Simulation summary

| crystal | symmetry | system | theory | volume [Å³ per atom] | measured |
|---|---|---|---|---|---|
| Mg4VO5 | I4/m | - | r2SCAN+U+rVV10 | 9.4 | - |
| vacancy-ordered double perovskite Cs2WCl6 | - | - | r²SCAN | 31.1 | volume 29.87 Å³/atom (293 K, diffraction) |
| quadruple perovskite YCu3Fe4O12 | Im-3, cubic | - | r²SCAN | 9.7 | volume 9.76 Å³/atom (300 K, diffraction) |
| BaZn2O3 | Immm, orthorhombic | - | r²SCAN | 13.3 | - |
| HgWO4 | C2/c, monoclinic | - | r²SCAN | 13.7 | volume 13.47 Å³/atom (295 K, diffraction) |
| Cd2OS | Pna2_1, orthorhombic | - | r2SCAN+U | 20.3 | - |
| ThSi | Cmcm, orthorhombic | no spin | r²SCAN | 24.4 | ThSi (Pnma): volume 24.08 Å³/atom (diffraction) |
| CrTe5 | P2/m, monoclinic | - | r²SCAN | 30.1 | - |
| Sc6Ni2Si | Immm | - | r²SCAN | 19.3 | - |
| Sc3Ir4Zn | P4/mmm | - | r²SCAN | 15.8 | - |
| Ca2TiO4 | I4/mmm | - | r²SCAN | 13.0 | - |
| Sr3CrN3 | P6_3/m, hexagonal | - | r²SCAN | 19.6 | - |
| Nb2Ni3Ge | P6_3/mmc, hexagonal | - | revTPSS | 13.1 | - |
| Na3BeH5 | I4/mcm, tetragonal | - | r²SCAN | 10.9 | - |
| LuCoAl | Amm2, orthorhombic | - | r²SCAN | 16.7 | - |
| ScMgMo | P4/nmm | - | r²SCAN | 20.3 | - |